PBE+D3(BJ) gives trigonal VMoS2Se2 in P3m1, #156 (biaxial ε∥ = -0.75%, (0001) plane) a mean atomic volume of 17.9 Å³/atom.
GGA-PBE predicts that trigonal ordered GaP0.75As0.25 in P3m1, #156 has an E_f of -0.39 eV per atom.
rigid-ion Morse (force field) gives rhombohedral Zn2SnGeO6 in R3, #146 (biaxial ε∥ = -0.75%, (0001) plane) a mean atomic volume of 10.1 Å³/atom.
MACE-MPA-0 (machine-learned potential) gives rhombohedral ordered Al0.5Ga0.5F3 in R-3, #148 a mean atomic volume of 12.0 Å³/atom.
GFN1-xTB (tight binding) predicts that orthorhombic Si4C3Ge in Pmm2, #25 (pressure: 6 GPa) has a mean atomic volume of 13.7 Å³/atom.
GGA-PBEsol predicts that Heusler MnFe2Si ([111] axis strained uniaxially by +2.4%) has a near-Fermi-level density of states (DOS, window half-width ≈ 0.2 eV) of 1.000 states/eV per atom, a mean Fermi speed of 1.309 10⁵ m/s, a spin polarisation of the electronic states near the Fermi level of 97.84 %, a maximum local spin moment of 2.422 Bohr magnetons, an energy relative to the unstrained structure of 7.939 meV/atom and a uniaxial normal stress (compression negative) of 9.723 GPa.
vdW-DF-cx gives GeS2 in Pa-3 a near-Fermi-level density of states (DOS, window half-width ≈ 0.4 eV) of 0.488 states/eV per atom, a GH of 16.26 GPa, a polycrystalline Young's modulus (Hill) of 45.59 GPa, a ΔE relative to I-42d of 249.8 meV/atom and a ν_VRH of 0.402. As measured, GeS2 (amorphous) has a shear modulus of 8.9 GPa and a Young's modulus of 20 GPa.
GGA-PBE gives monoclinic RbSbO2 in C2/c, #15 (remark: doubtful: it includes the strain energy of another functional's geometry) an E_f of -1.49 eV per atom.
r²SCAN+rVV10 predicts that monoclinic PtP2SnSe6 in C2, #5 ([001] axis strained uniaxially by +0.5%) has an electron effective mass m* of 0.55 mₑ.
PBE+U gives monoclinic CdCoPO5 in C2, #5 a maximum local spin moment of 2.990 Bohr magnetons.
r²SCAN+SOC gives cubic Pt7Li in Fm-3m, #225 a mean atomic volume of 14.8 Å³/atom. Experimentally, it has a volume of 14.41 Å³/atom (diffraction).
LAK gives monoclinic MnSe2O6 in P21/c, #14 (+3% [001] uniaxial strain, lateral dimensions fixed) (remark: doubtful) an electron effective mass m* of 1.13 mₑ.